DFT results

Crystal  Symmetry  Theory  Cell volume per atom [Å³ per atom]  measured
orthorhombic Cr1 F8 Li5  Cmmm  r2SCAN+U  9.8  -
NaCaAlF6  P21/c  r²SCAN  12.7  NaCaAlF6 (P321): volume 12.95 Å³/atom (diffraction)
PtN2S2  C2/m  r2SCAN+rVV10  19.9  -
orthorhombic Ir2 Mg2 Ru1 Y3 Zn1  Amm2  r²SCAN  19.8  -
tetragonal Cu6 S8 Ta1 Ti1  P-4m2  r²SCAN  20.6  -
tetragonal Ag2 La4 N1  I4/mmm  r²SCAN  28.2  -
tetragonal Ag1 Al1 Cu2 Se4  I-42m  r²SCAN  22.3  -
monoclinic O13 S4 Sr1  C2/c  r²SCAN  13.5  -
monoclinic C2 Sc1 Y3  C2/m  r2SCAN+rVV10  21.7  -
Li4MnV3O8  C2/m  r2SCAN+U  9.0  -
monoclinic Br2 I1 Mn1  Cm  r2SCAN+U+rVV10  30.1  -
hexagonal Fe3 Ir1 Ti2  P63/mmc  r²SCAN  13.9  -
rhombohedral Cu1 Ga2 Sr1  R-3m  r²SCAN  21.9  -
tetragonal Ce2 Ni3 Os1 Si4  P-4m2  r²SCAN  15.6  -
Tl2SnAs2Se6  P-3  r2SCAN+rVV10  28.3  -
monoclinic Ba1 Ge1 Sn3  Cm  r²SCAN  30.6  -